FeSe in P6$_3$/mmc, +0.75% uniaxial strain along [1-100]; DFT-PBEsol; average volume per atom 15 Å³/atom; vs expt.: unstrained FeSe (P63/mmc): volume 17.02 Å³/atom (diffraction)
YPtAl in P$\bar{6}$2m; DFT (r2SCAN); average volume per atom 20 Å³/atom